Simulation summary

[r2SCAN meta-GGA] alpha-CaAlF5: calculated density = 2.95 g/cc, signed distance to the hull of all other phases (positive above) = 5 meV per atom, E_coh per atom = 5.46 eV/atom
[r2SCAN meta-GGA] NaLiMoO4 (Pnma): volume = 13.7 Å^3/atom
[HSE06 hybrid DFT] ZnO (P63mc): net spin moment = 0.00 μB/atom
[r²SCAN+rVV10] C1 N2 Sr1 (I4/mcm): net spin moment = 0.00 μB/atom
[r2SCAN meta-GGA] Al6 H1 Sm1 Sr1 Th1 (P3m1): volume = 22.1 Å^3/atom
[DFT (PBE)] B4 Co3 Ru2 Y2 (Fmmm): calculated band gap Eg = 0.00 eV
[band alignment in G0W0 (on r²SCAN's bands)] As1 O5 Sb1 (P2_12_12_1), (010) surface: quasiparticle ionisation energy (IE) from G_0W_0 = 11.35 eV, depth of the G0W0 conduction band minimum below the vacuum level at the most stable surface = 6.31 eV
[r2SCAN meta-GGA] Pd1 Pt4 Si1 (I4/mcm): net spin moment = 0.00 μB/atom
[r2SCAN meta-GGA] B2 ScPt (Pm-3m): volume = 17.7 Å^3/atom; vs observed: volume = 17.48 Å³/atom (diffraction)
[DFT (PBE)] Ag2 Al2 Ba1 (I4/mmm): formation energy per atom = -0.23 eV/atom
[DFT (PBEsol)] Cu4 Si4 Zr3 (Immm): volume = 14.6 Å^3/atom
[a hybrid's calculation of manganese's light (HSE06 ΔSCF on r²SCAN+U's structure, scaled to measurement)] Ba2 Cl1 F7 Zn2 (P2_1/m): Eem(Mn²⁺) = 1.97 eV